First-principles data

Within SevenNet-l3i5 (machine-learned potential), a neutral fluorine vacancy (V_F) (next to 1 Ag) in Ag₂BiF₈Sr (P-1) (36-atom cell, from the pure elements) is found to have a ΔEf of 1.44 eV.
Within r2SCAN+D4, a neutral silver vacancy (V_Ag) (next to 2 Ag, 9 Al and 1 Cu) in Ag₂Al₄Cu (Imm2) (35-atom cell) is found to have a DOS near EF (about ±0.4 eV) of 0.326 states/eV per atom.
Within HSE03, a thin (001)-oriented layer of CoNi₂ (about 10 Å thick, with Ru for the outermost Ni) is found to have a calculated energy band gap of 0.00 eV.
K2NiPbN6O12 (Fm-3) was studied in r2SCAN+rVV10, where its largest atomic spin magnetic moment equals 1.508 μ_B.
A neutral Li interstitial in RbLi2YCl6 (R-3) (40-atom cell, from the pure elements) was studied in r2SCAN+D3(BJ)-ATM (remark: doubtful: it includes the strain energy of another functional's geometry), where its ΔEf equals 1.23 eV.
Within r2SCAN meta-GGA, indium incorporated on the aluminum sublattice (In_Al) (site 1 of 3) in Al₃Cu₄Zn (Pmma) (1 in 12) is found to have a DOS near EF (about ±0.4 eV) of 0.200 states/eV per atom.
Within HSE06 hybrid DFT, a neutral Ge interstitial in LaGa2Ge2 (P-3m1) (30-atom cell, from the pure elements) (remark: doubtful: it includes the strain energy of another functional's geometry) is found to have a ΔEf of 1.15 eV.
Co₂Rh₇ (P-31m) was studied in r2SCAN+rVV10 (remark: not the ground state), where its net spin moment equals 0.82 Bohr magnetons per atom.
Within HSE06 hybrid DFT, CN₂Nb₆ (10-10) (P-31m) (13.8 Å film) is found to have an electron work function of 3.53 eV.
CNbV (C2/m) was studied in DFT-LDA, where its DOS near EF (about ±0.4 eV) equals 0.644 states/eV per atom.
As₂Cu₂Y (11-20) (P-3m1) (8.1 Å film) was studied in PET-OMat-S (machine-learned potential), where its surface energy σ equals 0.83 J m-2.
Bismuth incorporated on the strontium sublattice (Bi_Sr) in antiferrodistortive strontium titanium oxide (1 in 8) was studied in DD-RSH-CAM, where its calculated largest energy gap near the Fermi level equals 3.926 eV and its calculated HOMO-LUMO gap equals 0.000 eV. When undoped SrTiO3 (I4/mcm) is measured, the band gap is 3.2 eV (single crystal, 4.2 K, spectroscopic ellipsometry).